Computed values

Compound & Symmetry & Case & Method & Remark & Result & experiment \\
\hline
InGaS2 & - & two-dimensional crystal & r2SCAN+SOC & doubtful & ionization potential (IP) 6.39 eV & - \\
orthorhombic RuCo2PdSi8 & Pmmm & - & PBEsol & - & distance from silicon to the furthest atom in its first coordination sphere 2.695 Å & - \\
tetragonal Ba2HfZrO6 & P4/mmm & - & PBEsol & - & minimum optical phonon frequency ω_min at the Γ point (imaginary modes negative) 84.84 1/cm; orientationally averaged electronic relative permittivity ε_r,∞ 4.837 & - \\
hexagonal VMoSi & P-62m & pressurized to 3 GPa & PBEsol & - & cell volume per atom 13.7 Å³/atom & - \\
blue gold (AuIn2) & - & - & LDA & - & bulk modulus B 87 GPa & - \\
tetragonal Sr2CoAg & P4/mmm & - & PET-OMat-S (machine-learned potential) & - & bulk modulus B 27 GPa & - \\
rhombohedral Pb2FeNb6O18 & R3 & - & PBE+U & - & largest atomic spin magnetic moment 3.700 μ_B & - \\
HfS3 & - & two-dimensional crystal, +1.6% in-plane biaxial strain & PBE & - & ionization potential (IP) 6.16 eV & - \\
GeBiSbTe4 & - & two-dimensional crystal & HSE06@PBE & - & calculated energy gap 0.76 eV & - \\
tetragonal Si2GeSn & P-4m2 & uniaxial ε_[001] = -3%, ε_⊥ = 0 & r2SCAN & without LO-TO splitting & ω_max(Γ) 391 1/cm & - \\
tetragonal PbMnTi2O6 & P4/mmm & - & MACE-MPA-0 (machine-learned potential) & - & second-order elastic constant C11 263.7 GPa; second-order elastic constant C12 144.2 GPa; second-order elastic constant C13 116.0 GPa; second-order elastic constant C33 285.7 GPa; second-order elastic constant C44 -2.41 GPa & - \\
beta-quartz SiO2 & - & +1.5% biaxial (0001) strain at constant perpendicular cell length & PET-OMat-S (machine-learned potential) & - & minimum optical phonon frequency ω_min at the Γ point (imaginary modes negative) 91.52 1/cm & - \\
rhombohedral Cu2O & R-3m & uniaxial [1-100] strain of +2.4% & PBE+D3(BJ) & - & calculated smallest direct gap 1.165 eV & unstrained Cu2O (Pn-3m): band gap = 2.1 eV (298 K) \\
brookite TiO2 & Pbca & - & PBE & - & cell volume per atom 11.0 Å³/atom & volume = 10.72 Å³/atom (diffraction) \\
tetragonal CsV2P2 & I4/mmm & - & PET-OMat-S (machine-learned potential) & - & bulk modulus B 37 GPa & - \\
rock-salt InN & Fm-3m & - & WC+SOC & doubtful & near-Fermi-level density of states (DOS, window half-width ≈ 0.2 eV) 0.022 states/eV per atom & - \\